Calculated properties

Task: estimate the HSEsol result for a sheet of PbTiSe3.
Answer: calculated band gap 0.00 eV

Task: estimate the GGA-PBEsol result for rhombohedral LuYAl2O6 (space group R32) (ε_biax = +1.5% in the (10-10) plane, all other strains zero) (remark: doubtful: the cells may differ in a second way, such as a distortion that only some of them made, so their differences needn't come from the stated change).
Answer: calculated band gap 4.97 eV

Q: What does HSE give for rhombohedral Pb2SSe (space group R-3m)?
A: The calculated band gap is 0.72 eV.
Experiment gives PbS0.5Se0.5 (alloy, Fm-3m) a band gap of 0.33 eV (300 K).

Task: estimate the GGA-PBE result for trigonal Sn7Si5 (space group P3m1) (at 1 gigapascals).
Answer: calculated band gap 0.00 eV

Task: estimate the GLLB-SC result for trigonal SnPt2S6 (space group P-31m).
Answer: calculated band gap 1.38 eV

Task: estimate the r²SCAN result for CaMgGeSe3 (space group P-6).
Answer: calculated band gap 0.00 eV

Task: estimate the HSE result for cubic CsSnBr3 (space group Pm-3m).
Answer: calculated band gap 0.93 eV

Task: estimate the GGA-PBE result for rhombohedral KNbO3 (space group R3m) (-1.6% axial strain in the [11-20] direction).
Answer: calculated band gap 2.07 eV

Q: What does r²SCAN give for rhombohedral GeTi3O8 (space group R3m) (ε_biax = +3.6% in the (0001) plane, all other strains zero)?
A: The calculated band gap is 3.68 eV.

Task: estimate the r²SCAN result for rhombohedral CaTiO3 (space group R3m).
Answer: calculated band gap 2.66 eV
Measurements on CaTiO3 (orthorhombic, Pnma) find a band gap of 3.6 eV.

Q: What does r²SCAN give for cubic RuCoAg2 (space group Fm-3m)?
A: The calculated band gap is 0.00 eV.

Q: What does GGA-PBEsol give for Au5Cu3Sn8 (space group P2/m) (+1% uniaxial strain along [001])?
A: The calculated band gap is 0.00 eV.

Q: What does HSE06@PBE give for tetragonal KAgO (space group I4/mmm) (applied [110]–[001] shear of +1.5%)?
A: The calculated band gap is 2.97 eV.

Task: estimate the PBE0@PBE result for trigonal Al2PAs (space group P3m1) (keeping the Ga2PAs lattice).
Answer: calculated band gap 3.04 eV

Q: What does r²SCAN give for a sheet of TiVSnS6 (-1% biaxial strain in its plane)?
A: The calculated band gap is 0.00 eV.

Q: What does GGA-PBE give for rhombohedral KBe2BO3F2 (space group R32) (+0.8% axial strain in the [11-20] direction)?
A: The calculated band gap is 6.28 eV.
As measured, unstrained KBe2BO3F2 (R32) has an optical gap of 8.45 eV (UV absorption edge).

Q: What does GGA-PBEsol give for Mg4Cd3O7 (space group R-3m) (on the lattice of Mg4Zn3O7)?
A: The calculated band gap is 1.21 eV.

Q: What does HSE06@PBE give for monoclinic BeCd4Se2Te3 (space group Cm) (+2% axial strain in the [001] direction)?
A: The calculated band gap is 1.25 eV.

Task: estimate the PBE0 result for Zr2HfSiO8 (space group Cmm2).
Answer: calculated band gap 4.91 eV

Task: estimate the PBE0@PBE result for rhombohedral AlInO3 (space group R-3c) (under biaxial strain of +2% in the (0001) plane).
Answer: calculated band gap 3.80 eV

Task: estimate the r2SCAN+SOC result for cubic HfSiO4 (space group F-43m) (-3.6% axial strain in the [111] direction).
Answer: calculated band gap 5.29 eV
Experimentally, unstrained HfSiO4 (amorphous) has a band gap of 6.0 eV.

Task: estimate the GGA-PBE result for tetragonal Ba2TiSnO6 (space group P4/mmm).
Answer: calculated band gap 1.88 eV

Q: What does DFT-LDA give for monoclinic SnPI (space group Cm) (applied [010]–[001] shear of +3.38%) (remark: doubtful: the k-points may have missed a band edge, or a crossing of bands)?
A: The calculated band gap is 0.37 eV.

Q: What does PBE0@PBE give for monoclinic HfZr2O6 (space group C2) (-2.4% axial strain in the [100] direction)?
A: The calculated band gap is 6.86 eV.

Task: estimate the LDA+U result for GeTiO4 (space group Cmmm) (on the lattice of GeSiO4).
Answer: calculated band gap 1.67 eV

Task: estimate the revPBE result for Fe4Ta2O9 (space group P-3c1) (+1.5% biaxial strain in the (0001) plane).
Answer: calculated band gap 0.00 eV

Q: What does DFT-LDA give for tetragonal LuNbO4 (space group P-4m2)?
A: The calculated band gap is 1.36 eV.

Task: estimate the DFT-LDA result for paraelectric LiNbO3 (under biaxial strain of +1% in the (0001) plane).
Answer: calculated band gap 2.42 eV
When unstrained LiNbO3 (R3c) is measured, the optical gap is 3.68 eV (direct, stoichiometric composition).

Task: estimate the DFT-LDA result for rhombohedral V2CoNiSi2 (space group R3m).
Answer: calculated band gap 0.00 eV

Task: estimate the GW (G0W0@LDA) result for Al3AsSb2 (space group P3m1) (+3% shear strain between [0001] and [1-100]).
Answer: calculated band gap 0.72 eV

Q: What does GW (G0W0@PBE) give for WMoSeTe2S (space group P3m1) (remark: doubtful)?
A: The calculated band gap is 0.65 eV.

Task: estimate the HSE06@PBE result for rhombohedral InGa2AlO6 (space group R3) (applied [0001]–[11-20] shear of +1.12%).
Answer: calculated band gap 4.33 eV